DFT results

- Cs2Sc2ZrS6 (C2/m): r2SCAN+rVV10 mean atomic volume 27.1 Å3/atom
- Cs3Nb2Br9 (P63/mmc): r2SCAN+rVV10 mean atomic volume 33.1 Å3/atom
- Ba3In8Bi3 (Immm): r2SCAN+rVV10 mean atomic volume 31.2 Å3/atom
- HgCdSe2 (P-4m2): r2SCAN+rVV10 mean atomic volume 28.7 Å3/atom
- NaBi2RhO6 (R3): r²SCAN mean atomic volume 13.6 Å3/atom
- C10H13N3O3 (P-1): r2SCAN+rVV10 mean atomic volume 8.5 Å3/atom
- NZP-type CsHf2(PO4)3: r²SCAN mean atomic volume 14.7 Å3/atom
- UPt3 (P63/mmc): r²SCAN mean atomic volume 17.8 Å3/atom [experiment: volume = 17.62 Å³/atom (diffraction)]
- Rb3PaU2S6 (C2/m): r2SCAN+rVV10 mean atomic volume 27.6 Å3/atom
- Rh2Se2BrCl (Cm): r2SCAN+rVV10 mean atomic volume 21.7 Å3/atom
- SrLaMg2Ni (P4/mmm): r²SCAN mean atomic volume 28.4 Å3/atom
- Mg3Hf2TaN6 (C2/m): r²SCAN mean atomic volume 10.9 Å3/atom
- BaZnTiF7 (P21/c): r2SCAN+U mean atomic volume 13.4 Å3/atom
- Mo3O4(PO4)3 (P-1): r2SCAN+U mean atomic volume 13.7 Å3/atom
- CuMnAm2O6 (P21/c): r2SCAN+U mean atomic volume 11.5 Å3/atom
- Tl3Tb2HoSe6 (C2/m): r2SCAN+rVV10 mean atomic volume 28.5 Å3/atom
- TlPr(SeO4)2 (R-3): r²SCAN mean atomic volume 16.8 Å3/atom
- Y3Mg2RhPt2Zn (Amm2): r²SCAN mean atomic volume 20.5 Å3/atom
- Tl3Sc(BO3)2 (P-3m1): r²SCAN mean atomic volume 14.9 Å3/atom
- TiFeNiRh (Pmmm): r²SCAN mean atomic volume 12.8 Å3/atom
- Ag2In5 (I4/mmm): r²SCAN mean atomic volume 23.3 Å3/atom
- Tm6PuO12 (R-3): r²SCAN mean atomic volume 13.3 Å3/atom
- NbPd6Au2 (P42/mnm): r²SCAN mean atomic volume 15.6 Å3/atom
- CuPdO3 (Cmmm): r2SCAN+U mean atomic volume 10.6 Å3/atom
- Mg5Au3 (I4/mcm): r²SCAN mean atomic volume 18.7 Å3/atom
- Ni3Te4 (C2/m): r²SCAN mean atomic volume 20.4 Å3/atom
- RbCeBeSe4 (P21/m): r2SCAN+rVV10 mean atomic volume 26.6 Å3/atom
- K3Ti(O2)2F3 (Cmcm): r²SCAN mean atomic volume 15.4 Å3/atom [experiment: K3Ti(O2)2F3 (Cmc21): volume = 15.31 Å³/atom (diffraction)]
- Sr4Pd5ZnP6 (Immm): r²SCAN mean atomic volume 19.2 Å3/atom
- BaAg3Ga2 (P6/mmm): r²SCAN mean atomic volume 22.1 Å3/atom
- Cs3SbO4 (Pnma): r2SCAN+rVV10 mean atomic volume 24.8 Å3/atom
- RbK2LiPb4 (Cmcm): r²SCAN mean atomic volume 37.3 Å3/atom